Q: What does HSE06+BSE give for monoclinic Hf₂TiSiO₈ (space group P2/m)?
A: The exciton binding energy (lowest direct state) is 0.527 eV and the BSE refractive index at 589 nm is 2.209.

Q: What does rev-vdW-DF2 give for Hf2SnS4Te2 (space group P3m1) (-2.4% biaxial strain in the (0001) plane)?
A: The cell volume per atom is 24.6 A^3/atom.

Task: estimate the SevenNet-l3i5 (machine-learned potential) result for tetragonal CeAu₆Si₂ (space group P4/mmm).
Answer: formation energy -0.32 eV atom⁻¹

Q: What does r2SCAN meta-GGA give for tetragonal ordered Mg₀.₂Cd₀.₈O (space group I4/m) (+2% uniaxial strain along [100])?
A: The cell volume per atom is 12.6 A^3/atom.

Q: What does DFT (PBEsol) give for hexagonal Sc₃YN₂ (space group P6₃/mmc) (+2.4% biaxial strain in the (0001) plane)?
A: The density of electronic states g(E) within roughly 0.4 eV on either side of the Fermi level is 0.756 states/eV per atom, the strain energy per atom is 15.29 meV atom⁻¹ and the average in-plane stress (tensile positive) is 5.935 GPa.

Q: What does DFT (PBEsol) give for Pd2Si5GeP4 (space group P1) (-4.5% uniaxial strain along [010])?
A: The strain energy per atom is 18.93 meV atom⁻¹ and the tension-positive uniaxial stress is -7.788 GPa.

In experiments on S (Fddd), the volume is 25.52 Å³/atom (diffraction).
Q: What does PET-OMAD-S+D3(BJ) (machine-learned potential) give for orthorhombic sulphur (space group C222₁)?
A: The cell volume per atom is 21.4 A^3/atom.

Task: estimate the PET-MAD-S 1.6 (machine-learned potential) result for rhombohedral SbB₄P₅ (space group R3m).
Answer: C11 282.6 GPa, C12 70.01 GPa, C13 15.87 GPa, C33 140.4 GPa and C44 -8.80 GPa